Within HSE06 hybrid DFT, AsB₂Sb (space group R3m) (using the B₂PSb cell parameters) is found to have a calculated bandgap energy of 1.1 eV.

HfZr2Pt4Ge4 (space group Immm) was studied in HSE06 hybrid DFT, where its volume per atom equals 17 Å³/atom.

Co₂In₃Mn (space group P4/mmm) was studied in r2SCAN meta-GGA, where its electronic density of states near the Fermi level (within about 0.2 eV) equals 0.684 states/eV per atom, its spin polarization near the Fermi level equals -51.55 %, its Voigt–Reuss–Hill shear modulus equals 43.88 GPa, its polycrystalline Young's modulus (Hill) equals 110.8 GPa, its elastic modulus C11 equals 119.2 GPa and its elastic modulus C12 equals 69.13 GPa.

Within HSE06+BSE, Al₄CO₄ (aluminium tetraoxycarbide) (space group Cmc2₁) (uniaxial [100] strain of +1%) is found to have a reflectivity R(λ = 589 nm) of 9.940 % and a real refractive index (589 nm) of 1.921. As measured, unstrained Al4CO4 (orthorhombic) has a refractive index of 1.985 (at 589 nm, least principal value).

Within DFT-LDA, Cs₂O₆RbRh (space group Fm3̄m) (+2% biaxial strain in (001), no Poisson relaxation) (remark: doubtful: the average over energy may be far from the value at the Fermi level itself, and can even change the other way) is found to have an electronic density of states near the Fermi level (within about 0.2 eV) of 1.657 states/eV per atom.

At₆Rb₂Te (space group I4/m) was studied in DD-RSH-CAM, where its calculated bandgap energy equals 1.9 eV.

GeS2 (space group P42/nmc) was studied in DFT-LDA, where its volume per atom equals 21 Å³/atom. Experimentally, GeS2 (I-42d) has a volume of 22.88 Å³/atom (diffraction).

Within PET-OMat-S (machine-learned potential), Ru₇Zr (space group Fm3̄m) is found to have a polycrystalline longitudinal elastic wave velocity vl of 6.068 km/s, a shear sound speed (polycrystalline) of 3.214 km/s and an elastic Debye temperature θD of 437.7 K.

Within HSE06+BSE, BiNbO₆Sr₂ (space group C2/m) is found to have a 589 nm refractive index with excitonic contributions included of 2.582.

Cr₂Mo₈Ta (space group C2/m) was studied in DFT (PBEsol), where its frequency of the lowest Γ-point optical mode (negative values denote imaginary frequencies) equals 145.5 cm⁻¹.

Al₅Ge₄Rh₂Y₆Zn (space group Amm2) was studied in SevenNet-l3i5 (machine-learned potential), where its formation enthalpy equals -0.9 eV per atom.

Within PET-OMat-S (machine-learned potential), ThFe2Si2 (space group I4/mmm) (-3.6% uniaxial strain along [100]) (remark: without LO-TO splitting) is found to have a highest phonon wavenumber at q = 0 (without LO–TO splitting) of 429 cm⁻¹.

CuKS₃U (space group Cmcm) was studied in r2SCAN meta-GGA, where its electronic density of states near the Fermi level (within about 0.4 eV) equals 0.314 states/eV per atom, its spin polarization near the Fermi level equals 99.97 % and its maximum local spin moment equals 2.071 μ_B.

LaLi2BiS4 (space group P2/m) was studied in r2SCAN meta-GGA, where its volumetric mass density equals 4.573 g/cm^3, its average distance from each atom to its closest neighbor equals 2.779 angstrom, its lattice parameter a equals 6.677 angstrom, its b lattice parameter equals 4.058 angstrom, its c-axis length equals 7.011 angstrom and its β (conventional cell) equals 110.5 °.

CaO₃Zn₂ (space group P3m1) (at 12 gigapascals) was studied in DFT (PBEsol) (remark: doubtful), where its harmonic mean of the directional hole effective masses equals 1.151 m0.

Within r2SCAN meta-GGA, TaTi3Si2 (space group Fmm2) is found to have a volume per atom of 16 Å³/atom.

CdPb₅S₃Te₃ (space group P3m1) was studied in vdW-DF, where its formation enthalpy equals -0.6 eV per atom.

ReTe₆Zr₂ (space group C2/m) was studied in r²SCAN+rVV10 (remark: doubtful), where its net magnetic moment μ equals 0.2 μB/atom.

C₆H₁₂N₂O₈ (space group P1̄) was studied in rVV10 (remark: doubtful), where its harmonic mean of the directional hole effective masses equals 3.118 m0.

Li₂MgS₆Y₃ (space group C2/m) (+2.25% [001]/[010] shear strain) was studied in DFT (PBEsol), where its electronic density of states near the Fermi level (within about 0.4 eV) equals 0.219 states/eV per atom, its strain-induced change in total energy equals 1.130 meV per atom and its shear stress equals 0.833 GPa.

C5H10N2O6 (space group P21) (at 2 GPa) was studied in r²SCAN+rVV10, where its calculated Eg^dir equals 5.292 eV.

S₃SbSc₄ (space group Pmm2) was studied in DFT (PBEsol), where its elastic Debye temperature θD equals 448.1 K.

Within r2SCAN meta-GGA, Pb₂S₃TeZn₂ (space group Amm2) (using the Pb₂Cd₂S₃Te cell parameters) is found to have an electron effective mass of 0.56 m0.

Zr4InSiC2 (space group P-6m2) was studied in WC, where its formation enthalpy equals -0.8 eV per atom.

Within mBJ, Bi2Si3O9 (space group P63/m) (+1.5% biaxial strain in the (10-10) plane) is found to have a calculated Eg^dir of 5.090 eV.

Within MACE-MPA-0+D3(BJ) (machine-learned potential), CCl₂Er₂ (space group P3̄m1) is found to have a volume per atom of 22 Å³/atom.

Co₆IrNi₅ (space group Cmmm) (uniaxial [001] strain of +3%) was studied in HSE06 hybrid DFT, where its calculated bandgap energy equals 0.0 eV.

RhCo3Ni2Cu6 (space group I4/mmm) was studied in r2SCAN meta-GGA, where its elastic modulus C44 equals 89.12 GPa and its maximum local spin moment equals 2.202 μ_B.

Al₂AsGaP₂ (space group I4mm) (under biaxial strain of +1.5% in the (110) plane) was studied in SCAN, where its electronic density of states near the Fermi level (within about 0.2 eV) equals 0.400 states/eV per atom.

Within SCAN, CaGeHg (space group P4/nmm) (remark: doubtful: it includes the strain energy of another functional's geometry) is found to have a formation enthalpy of -0.5 eV per atom.

ClI₂Li₃ (space group Imm2) was studied in DFT (PBEsol), where its calculated Eg^dir equals 4.127 eV.

Within r2SCAN meta-GGA, Fe₅Pt₂Rh (space group I4/mmm) (under biaxial strain of +1% in the (001) plane) is found to have an electronic density of states near the Fermi level (within about 0.2 eV) of 0.832 states/eV per atom, a spin polarization near the Fermi level of -63.31 % and a maximum local spin moment of 3.067 μ_B.